Relaxed structures from a DFT study of In on Zr's site in HfZrO4 (Cmmm)

They can include metastable forms and reference structures, such as a clean host or a free molecule. Learned potentials proposed many of the starting structures, and made any amorphous part.

A periodic cell (Hf12InO48Zr11, charge +1), relaxed in r2SCAN with forces of up to 0.16 eV/Å left:
72
Lattice="6.855 -6.8707 0 -6.855 -6.8707 0 0 0 -9.7154" pbc="T T T"
Hf -3.419 -10.282 -9.702
O 1.36 -10.27 -9.692
Hf -0.054 -6.878 -9.683
O 2.024 -6.862 -9.698
Hf -3.408 -3.427 -9.707
O -1.326 -3.4 -9.687
O 1.345 -3.446 -9.706
Hf 6.631 -7.07 -9.61
O -0.029 -12.481 -8.125
Zr 0.002 -10.364 -8.091
O -3.447 -8.958 -8.109
O 3.435 -8.957 -8.092
O -0.035 -8.228 -8.097
Zr 3.346 -6.847 -8.057
O -0.02 -5.598 -8.068
O -3.438 -4.74 -8.109
O 3.417 -4.741 -8.087
Zr 0.021 -3.519 -8.072
In -3.261 -6.845 -7.997
O 0.04 -1.373 -8.045
Hf -3.424 -10.269 -6.475
O -1.336 -10.339 -6.468
O 1.334 -10.333 -6.461
Hf 3.429 -10.301 -6.486
Hf -6.824 -6.841 -6.463
O -4.788 -6.849 -6.478
O 4.784 -6.85 -6.5
O -1.339 -3.463 -6.476
O 1.355 -3.462 -6.462
Hf 0.018 -6.959 -6.445
O -1.995 -6.875 -6.351
O 2.096 -6.872 -6.427
O 3.463 -8.952 -4.865
Zr -3.46 -6.846 -4.9
O 0.034 -5.575 -4.852
O -3.431 -4.734 -4.853
Zr 0.001 -3.497 -4.861
O -0.014 -1.356 -4.873
O -0.009 -12.464 -4.807
Zr -0.007 -10.348 -4.831
O -3.399 -8.974 -4.846
O 0.007 -8.236 -4.805
Zr 3.509 -6.839 -4.849
O 3.444 -4.735 -4.841
O -4.778 -6.911 -3.284
Hf 0.016 -6.853 -3.255
O 2.082 -6.86 -3.268
Hf 0.02 -0.156 -3.284
O -1.322 -10.383 -3.158
Hf -3.426 -10.281 -3.225
O 1.36 -10.315 -3.229
Hf 3.45 -10.264 -3.247
O -2.084 -6.842 -3.249
O 4.808 -6.815 -3.167
O -1.328 -3.434 -3.244
O 1.348 -3.421 -3.231
Zr -3.373 -6.811 -1.712
Zr 0.065 -10.189 -1.596
O -3.469 -8.93 -1.587
O 3.409 -8.948 -1.615
O 0.009 -8.182 -1.615
Zr 3.329 -6.841 -1.625
O -0.018 -5.57 -1.605
O -3.337 -4.709 -1.639
O 3.386 -4.735 -1.611
Zr 0.008 -3.48 -1.611
O -0.079 -1.363 -1.602
O 0.413 -12.514 -1.47
O -5.312 -6.263 -0.695
O -1.325 -10.357 -0.031
O -2.148 -6.865 -0.047
O 4.694 -6.823 -0.008

A periodic cell (Hf12InO48Zr11, charge +1), relaxed in r2SCAN with forces of up to 0.16 eV/Å left:
72
Lattice="6.855 -6.8707 0 -6.855 -6.8707 0 0 0 -9.7154" pbc="T T T"
Hf 3.406 -10.21 -9.693
O 1.3 -3.536 -9.683
Hf 3.372 -3.457 -9.604
O 0.1 -12.443 -8.187
O -3.466 -4.741 -8.166
Zr -0.021 -10.307 -8.11
O -3.394 -8.992 -8.053
O 3.422 -8.968 -8.059
O 0.025 -8.196 -8.102
In -3.301 -6.873 -8.1
Zr 3.395 -6.881 -8.073
O 0.011 -5.561 -8.088
O 3.404 -4.75 -8.077
Zr -0.042 -3.462 -8.086
O -0.004 -1.338 -8.104
O -1.355 -10.333 -6.484
O 1.325 -10.322 -6.488
Hf -3.45 -10.248 -6.508
Hf -6.797 -6.862 -6.505
O -4.763 -6.874 -6.485
Hf 0.017 -6.868 -6.47
O 2.123 -6.871 -6.458
O 4.809 -6.84 -6.519
Hf -3.455 -3.531 -6.501
O -1.373 -3.47 -6.461
O 1.328 -3.426 -6.476
O -2.012 -6.865 -6.397
O 0.025 -12.414 -4.86
Zr -0.011 -10.304 -4.868
O 3.436 -8.998 -4.894
O 0.066 -8.206 -4.861
Zr -3.449 -6.888 -4.92
Zr 3.525 -6.946 -4.89
O 3.431 -4.804 -4.918
Zr -0.023 -3.432 -4.857
O 0.006 -1.31 -4.865
O -3.44 -9.018 -4.833
O 0.057 -5.539 -4.847
O -3.448 -4.764 -4.832
Hf 3.406 -3.615 -3.407
Hf 3.41 -10.244 -3.265
O -2.018 -6.922 -3.293
Hf 0.087 -6.884 -3.262
O 2.149 -6.822 -3.265
O -1.399 -10.26 -3.219
O 1.332 -10.301 -3.244
Hf -6.778 -6.865 -3.245
O -4.702 -6.858 -3.216
O 4.814 -6.795 -3.235
O -1.364 -3.454 -3.235
O 1.368 -3.405 -3.23
Zr -3.205 -6.635 -1.719
O 0.003 -5.555 -1.655
O -0.046 -1.341 -1.657
O 0.071 -12.434 -1.584
Zr -0.008 -10.305 -1.619
O 3.425 -8.911 -1.645
O 0.048 -8.192 -1.633
Zr 3.447 -6.819 -1.641
O -3.476 -4.667 -1.604
O 3.423 -4.615 -1.613
Zr -0.002 -3.453 -1.614
O -4.013 -8.468 -0.935
O -4.681 -7.338 -0.205
O -2.005 -6.796 -0.069
O -1.397 -10.26 -0.03
O 1.327 -10.248 -0.008
Hf 0.031 -6.875 -0.001
O 4.776 -6.86 -0.002
Hf 6.764 -6.944 -0.026
O 2.118 -6.821 -0.02
O -1.37 -3.403 -0.014

A periodic cell (Hf24InO96Zr23, charge +1), relaxed in r2SCAN:
144
Lattice="-13.71 0 0 -6.855 -6.8707 9.7154 -6.855 6.8707 9.7154" pbc="T T T"
O -4.744 0.001 0.006
Zr -3.414 -0.019 1.646
In -10.067 0.208 1.707
O -15.759 -0.002 3.234
Hf -13.64 -0.009 3.235
O -4.735 -0.022 3.245
O -11.601 -0.019 3.256
Hf -6.808 -0.012 3.252
O -8.847 -0.078 3.356
O -10.292 2.11 4.834
O -3.424 2.097 4.823
Zr -6.85 3.423 4.848
Zr -13.727 -3.428 4.86
Zr -6.855 -3.433 4.864
O -10.293 -2.153 4.88
O -17.126 -2.131 4.867
O -13.701 -1.324 4.867
O -6.806 -1.34 4.873
Zr -17.094 -0.017 4.857
Zr -10.298 -0.011 4.86
O -13.686 1.319 4.854
O -6.822 1.316 4.863
Zr -13.709 3.427 4.855
Hf -17.151 3.433 6.409
O -8.224 3.407 6.445
Hf -17.141 -3.463 6.475
O -15.058 -3.457 6.483
O -8.197 -3.456 6.499
O -5.509 -3.455 6.471
O -12.356 -3.427 6.478
O -15.775 0.011 6.484
Hf -13.698 0.01 6.482
O -11.619 -0.006 6.497
O -8.928 -0.024 6.483
Hf -6.844 -0.014 6.476
O -4.754 0.005 6.472
O -15.062 3.424 6.458
O -12.375 3.431 6.489
Hf -10.298 3.395 6.484
O -5.522 3.43 6.473
Hf -10.28 -3.401 6.566
O -17.15 2.121 8.049
O -17.101 4.756 7.99
O -13.665 -5.541 8.082
O -17.181 -4.772 8.138
O -10.279 -4.767 8.118
Zr -6.833 -3.456 8.107
Zr -13.697 -3.43 8.098
O -17.129 -2.1 8.065
O -10.276 -2.111 8.137
O -13.708 -1.314 8.101
O -6.827 -1.344 8.101
Zr -17.134 -0.01 8.081
Zr -10.263 0.01 8.1
O -13.718 1.337 8.103
O -6.88 1.296 8.089
O -10.281 2.107 8.106
Zr -13.743 3.449 8.093
Zr -6.907 3.4 8.075
O -10.283 4.748 8.089
O -6.884 5.518 8.078
O -13.704 5.559 8.088
O -6.73 -5.595 8.165
Hf -17.194 3.416 9.577
Hf -13.675 -6.857 9.717
O -15.73 -6.797 9.667
Hf -10.275 -3.452 9.746
O -8.189 -3.465 9.717
O -19.205 -3.391 9.717
Hf -17.13 -3.362 9.711
O -15.052 -3.417 9.706
O -12.358 -3.441 9.723
Hf -20.556 -0.019 9.715
O -18.469 0.046 9.715
Hf -13.701 0.009 9.718
O -11.622 0.007 9.717
O -8.923 -0.006 9.72
O -15.794 0.051 9.717
O -19.267 3.321 9.659
O -12.391 3.437 9.712
Hf -10.304 3.438 9.723
O -8.222 3.437 9.724
O -15.112 3.505 9.732
O -8.925 6.836 9.716
Hf -6.929 6.785 9.732
O -18.414 6.371 9.773
O -17.751 5.273 10.581
O -20.486 -5.583 11.292
O -10.272 -4.777 11.334
O -17.155 -4.636 11.32
Zr -20.547 -3.454 11.333
Zr -13.712 -3.429 11.334
O -10.273 -2.115 11.333
O -17.13 -2.031 11.343
O -20.544 -1.335 11.338
O -13.716 -1.313 11.338
Zr -10.269 0.002 11.324
Zr -17.135 0.067 11.328
O -20.56 1.306 11.339
O -13.72 1.336 11.338
O -10.291 2.11 11.333
O -17.145 2.287 11.328
Zr -20.563 3.405 11.321
Zr -13.729 3.445 11.331
O -10.29 4.75 11.341
O -13.694 5.555 11.328
O -13.715 -5.548 11.353
O -20.596 5.513 11.352
O -21.9 -3.456 12.941
O -12.361 -3.438 12.943
Hf -10.276 -3.448 12.935
O -11.624 0.007 12.944
O -15.11 3.495 12.945
O -19.213 -3.42 12.957
Hf -17.14 -3.397 12.954
O -15.06 -3.422 12.953
O -22.636 0.001 12.954
Hf -20.556 -0.011 12.955
Hf -13.7 0.005 12.956
O -18.456 0.063 12.966
O -15.787 0.065 12.952
O -21.909 3.41 12.951
O -12.381 3.429 12.952
Hf -10.286 3.426 12.954
O -19.196 3.461 12.951
Hf -17.158 3.27 13.153
O -10.281 -2.113 14.539
Zr -10.295 -0.003 14.547
O -17.136 -2.117 14.595
O -20.539 -1.325 14.573
O -13.701 -1.319 14.575
Zr -17.094 -0.072 14.586
O -20.54 1.327 14.568
O -13.703 1.324 14.58
O -10.285 2.102 14.571
O -17.13 2.07 14.662
O -22.61 0.008 16.164
Hf -20.514 0.009 16.182
O -18.453 -0.015 16.187
O -15.763 0.012 16.21
Hf -13.664 -0.009 16.203
O -11.59 -0.003 16.203
Zr -23.848 -0.009 17.763
Zr -17.138 -0.016 17.808

A periodic cell (Hf24InO96Zr23, charge +1), relaxed in r2SCAN:
144
Lattice="-13.71 0 0 -6.855 -6.8707 9.7154 -6.855 6.8707 9.7154" pbc="T T T"
In -10.139 0.016 1.738
Zr -3.515 0.002 1.652
O -15.799 -0.004 3.213
Hf -6.854 -0.052 3.25
Hf -13.687 0.006 3.28
O -11.649 0.002 3.278
O -4.776 -0.006 3.268
O -8.864 -0.013 3.388
O -3.413 -2.101 4.838
Zr -6.863 3.37 4.844
O -10.268 -2.129 4.88
O -6.837 -1.365 4.891
O -13.713 -1.335 4.869
Zr -17.1 0.011 4.868
Zr -10.308 -0.005 4.874
O -13.726 1.312 4.878
O -6.817 1.297 4.864
O -17.14 2.123 4.872
O -10.295 2.11 4.859
Zr -13.724 3.422 4.864
O -8.164 -3.553 6.539
O -12.35 -3.462 6.476
Hf -10.268 -3.461 6.478
O -5.49 -3.45 6.478
Hf -17.111 -3.399 6.465
O -15.037 -3.424 6.473
O -15.786 -0.004 6.49
Hf -13.71 -0.019 6.495
O -11.634 -0.009 6.501
O -8.925 -0.007 6.488
Hf -6.847 0.003 6.46
O -4.765 -0.001 6.476
O -15.071 3.449 6.486
O -12.373 3.429 6.476
Hf -10.29 3.427 6.468
O -8.205 3.408 6.464
Hf -17.152 3.461 6.481
O -5.525 3.453 6.476
O -13.734 -5.563 8.09
O -10.32 -4.779 8.101
O -17.054 -4.723 8.058
Zr -13.693 -3.448 8.096
Zr -6.787 -3.329 8.109
O -17.146 -2.095 8.094
O -10.254 -2.129 8.093
O -13.708 -1.338 8.101
O -6.831 -1.325 8.099
Zr -17.14 0.018 8.1
Zr -10.271 -0.008 8.09
O -13.717 1.316 8.1
O -6.856 1.3 8.105
O -17.143 2.136 8.089
O -10.274 2.109 8.097
Zr -13.717 3.427 8.098
Zr -6.87 3.39 8.095
O -17.206 4.807 8.118
O -10.296 4.758 8.091
O -13.739 5.547 8.089
O -6.94 5.51 8.1
O -6.442 -5.651 8.225
O -19.024 -6.263 9.002
O -9.021 -6.846 9.699
O -12.354 -3.455 9.717
O -8.175 -3.515 9.677
O -19.201 -3.414 9.725
Hf -17.112 -3.439 9.713
O -15.04 -3.438 9.713
Hf -10.272 -3.449 9.71
Hf -20.556 -0.014 9.738
O -18.485 0.002 9.72
O -15.79 0.003 9.717
Hf -13.71 -0.016 9.706
O -11.627 -0.011 9.706
O -8.92 -0.012 9.706
O -19.233 3.423 9.711
O -15.063 3.44 9.714
O -12.371 3.434 9.718
Hf -10.291 3.428 9.711
Hf -17.143 3.455 9.722
O -8.201 3.451 9.736
Hf -13.777 6.863 9.716
O -11.691 6.858 9.718
Hf -7.079 6.679 9.819
O -20.59 -5.618 11.31
O -13.747 -5.578 11.343
O -10.295 -4.768 11.334
O -17.162 -4.748 11.318
Zr -20.559 -3.497 11.333
Zr -13.706 -3.457 11.332
O -17.123 -2.114 11.336
O -10.262 -2.125 11.324
O -20.567 -1.362 11.328
O -13.71 -1.338 11.33
Zr -17.137 0.001 11.329
Zr -10.273 -0.009 11.301
O -20.553 1.284 11.344
O -13.714 1.314 11.325
O -17.139 2.122 11.336
O -10.278 2.107 11.327
Zr -20.551 3.355 11.349
Zr -13.717 3.423 11.335
O -17.183 4.768 11.323
O -10.296 4.762 11.327
O -13.747 5.536 11.33
O -20.521 5.495 11.374
O -21.908 -3.469 12.944
Hf -17.143 -3.449 12.945
O -22.638 -0.011 12.925
O -15.782 0 12.944
Hf -13.709 0 12.914
O -11.631 -0.005 12.92
O -21.905 3.42 12.948
Hf -10.278 3.435 12.946
O -19.23 -3.459 12.957
O -15.057 -3.464 12.951
O -12.363 -3.455 12.95
Hf -10.28 -3.439 12.954
Hf -20.555 -0.052 12.965
O -18.473 -0.014 12.966
O -19.215 3.408 12.963
O -15.052 3.422 12.963
O -12.368 3.415 12.958
Hf -17.138 3.455 12.951
O -13.723 -1.365 14.537
Zr -10.294 0.009 14.509
O -17.122 -2.111 14.574
O -10.273 -2.107 14.556
O -20.582 -1.342 14.58
Zr -17.099 0.001 14.561
O -20.576 1.301 14.563
O -13.707 1.27 14.588
O -23.986 2.119 14.567
O -17.122 2.104 14.565
Zr -20.56 3.421 14.575
Zr -13.707 3.387 14.582
Hf -13.698 -0.153 16.115
O -11.635 -0.043 16.115
O -22.658 0.012 16.158
Hf -20.56 -0.004 16.185
O -18.497 -0.009 16.157
O -15.769 0.041 16.241
Zr -23.945 0.05 17.702
Zr -17.238 -0.008 17.795
O -22.74 0 19.38

A periodic cell (Hf12InO48Zr11, charge +1), relaxed in HSE06 with forces of up to 0.42 eV/Å left:
72
Lattice="6.855 -6.8707 0 -6.855 -6.8707 0 0 0 -9.7154" pbc="T T T"
Hf -3.418 -10.283 -9.705
O 1.347 -10.264 -9.693
Hf -0.057 -6.872 -9.682
O 2.034 -6.863 -9.7
Hf -3.409 -3.429 -9.708
O -1.315 -3.406 -9.687
O 1.333 -3.446 -9.707
Hf 6.622 -7.067 -9.613
O -0.034 -12.471 -8.124
Zr 0.003 -10.361 -8.089
O -3.448 -8.968 -8.108
O 3.435 -8.951 -8.093
O -0.036 -8.231 -8.097
Zr 3.344 -6.848 -8.058
O -0.017 -5.587 -8.069
O 3.416 -4.751 -8.088
O -3.441 -4.735 -8.107
Zr 0.021 -3.513 -8.072
In -3.262 -6.846 -7.988
O 0.04 -1.374 -8.049
Hf 0.03 -13.706 -6.463
Hf -3.421 -10.275 -6.474
O -1.321 -10.335 -6.465
O 1.322 -10.332 -6.46
Hf 3.43 -10.3 -6.484
O -4.782 -6.851 -6.46
O 4.767 -6.853 -6.498
O -1.325 -3.463 -6.473
O 1.343 -3.462 -6.461
Hf 0.023 -6.957 -6.445
O 2.11 -6.872 -6.431
O -1.996 -6.877 -6.343
O 3.464 -8.944 -4.865
Zr -3.457 -6.848 -4.897
Zr 3.509 -6.84 -4.851
O 0.033 -5.567 -4.851
Zr 0.003 -3.494 -4.86
O -0.01 -1.361 -4.871
O -0.008 -12.456 -4.805
Zr -0.005 -10.348 -4.83
O -3.4 -8.969 -4.844
O 0.009 -8.241 -4.806
O -3.429 -4.742 -4.849
O 3.445 -4.746 -4.84
O -4.767 -6.91 -3.289
Hf 0.022 -6.852 -3.254
O 2.094 -6.862 -3.264
Hf 0.019 -0.158 -3.282
O -1.307 -10.379 -3.159
Hf -3.424 -10.29 -3.225
O 1.348 -10.309 -3.225
Hf 3.452 -10.258 -3.247
O -2.09 -6.845 -3.25
O 4.795 -6.821 -3.173
O -1.314 -3.434 -3.245
O 1.337 -3.427 -3.229
Zr -3.372 -6.812 -1.726
Zr 0.066 -10.183 -1.595
O -3.467 -8.924 -1.594
O 3.408 -8.942 -1.615
O 0.004 -8.188 -1.613
Zr 3.33 -6.846 -1.625
O -0.022 -5.561 -1.606
O -3.335 -4.718 -1.646
O 3.39 -4.748 -1.613
Zr 0.007 -3.477 -1.61
O -0.079 -1.371 -1.601
O 0.424 -12.519 -1.47
O -5.32 -6.255 -0.706
O -2.172 -6.862 -0.057
O -1.31 -10.357 -0.031
O 4.68 -6.826 -0.008

A periodic cell (Hf12InO48Zr11, charge +1), relaxed in DD-RSH-CAM with forces of up to 0.14 eV/Å left:
72
Lattice="6.855 -6.8707 0 -6.855 -6.8707 0 0 0 -9.7154" pbc="T T T"
Hf -3.418 -10.285 -9.705
O 1.344 -10.267 -9.693
Hf -0.05 -6.864 -9.681
O 2.037 -6.862 -9.7
Hf -3.407 -3.431 -9.706
O -1.31 -3.415 -9.687
O 1.329 -3.443 -9.705
Hf 6.622 -7.057 -9.616
O -0.033 -12.469 -8.116
Zr 0.001 -10.355 -8.088
O -3.438 -8.975 -8.104
O 3.434 -8.957 -8.092
O -0.037 -8.222 -8.097
Zr 3.345 -6.853 -8.06
O -0.019 -5.584 -8.07
O 3.419 -4.754 -8.089
O -3.435 -4.736 -8.104
Zr 0.02 -3.509 -8.071
O 0.035 -1.37 -8.053
In -3.247 -6.851 -7.987
Hf -3.419 -10.281 -6.472
O -1.317 -10.331 -6.465
O 1.319 -10.332 -6.464
O -4.771 -6.856 -6.466
O 4.762 -6.857 -6.494
Hf -6.822 -6.837 -6.463
O -1.319 -3.462 -6.471
O 1.339 -3.463 -6.463
Hf -3.424 -3.432 -6.481
Hf 0.021 -6.951 -6.443
O 2.115 -6.872 -6.434
O -2.005 -6.877 -6.343
O 3.459 -8.95 -4.861
Zr -3.461 -6.854 -4.891
Zr 3.51 -6.846 -4.851
O -3.433 -4.745 -4.853
Zr 0.005 -3.492 -4.858
O -0.005 -1.359 -4.869
O -0.007 -12.456 -4.81
Zr -0.002 -10.345 -4.831
O -3.406 -8.974 -4.848
O 0.015 -8.233 -4.809
O 0.034 -5.566 -4.849
O 3.447 -4.748 -4.836
O -4.762 -6.913 -3.288
O 2.096 -6.86 -3.259
Hf 0.019 -6.848 -3.256
Hf 0.019 -0.154 -3.284
O -1.301 -10.366 -3.165
Hf -3.423 -10.287 -3.223
O 1.343 -10.303 -3.223
Hf 3.454 -10.267 -3.246
O -2.099 -6.846 -3.241
O 4.787 -6.831 -3.176
O -1.311 -3.435 -3.245
O 1.334 -3.429 -3.228
Zr -3.374 -6.811 -1.724
Zr 0.066 -10.17 -1.595
O -3.466 -8.929 -1.59
O 3.407 -8.947 -1.616
O 0.004 -8.181 -1.611
Zr 3.33 -6.85 -1.625
O -0.02 -5.561 -1.606
O -3.343 -4.72 -1.642
O 3.399 -4.748 -1.614
Zr 0.005 -3.474 -1.611
O -0.085 -1.37 -1.602
O 0.422 -12.528 -1.477
O -5.344 -6.251 -0.733
O -2.177 -6.861 -0.052
O -1.305 -10.349 -0.028
O 4.675 -6.834 -0.009
